{"compound": "Rb2FeF5", "space_group": "P4/mmm", "method": "LDA+U", "max. atomic spin moment ms [μ_B]": 4.285, "experiment": "Rb2FeF5 (Pnma): ordered moment 3.5 μB (for Fe, extrapolated to 0 K)"}
{"compound": "SiSe", "space_group": "C2/m", "method": "rVV10", "average DOS within approximately ±0.2 eV of the Fermi level [states/eV per atom]": 0.065}
{"compound": "In4B2As5Sb", "space_group": "P3m1", "method": "r²SCAN", "formation energy [eV per atom]": 0.10}
{"compound": "BeO", "space_group": "P4_2/mnm", "method": "LDA", "mean electronic dielectric constant ε∞": 3.022, "mean long-wavelength refractive index": 1.738, "birefringence (ne − no)": -0.014, "experiment": "BeO (P63mc): electronic permittivity 2.9 (from n squared); BeO (bromellite, P63mc): size of the birefringence 0.015 (at 589 nm); BeO (hexagonal, P63mc): refractive index 1.72 (at 589 nm)"}
{"compound": "urea phase I (CH4N2O)", "system": "at 2 GPa", "method": "rVV10", "calculated lowest direct band-gap energy E_dir [eV]": 4.805, "experiment": "CH4N2O (P-421m) at ambient pressure: optical gap 6.18 eV (optical data)"}
{"compound": "ScRh4Ga3", "space_group": "Pmmm", "method": "PET-OMat-S (machine-learned potential)", "K0 [GPa]": 167}
{"compound": "Co2Pt", "space_group": "C2/m", "system": "no spin", "method": "r²SCAN", "average DOS within approximately ±0.4 eV of the Fermi level [states/eV per atom]": 1.994}
{"compound": "Cd2Hg2SeTe3", "space_group": "Ima2", "method": "r²SCAN", "energy relative to the ordered Amm2 structure [meV atom⁻¹]": 7.299}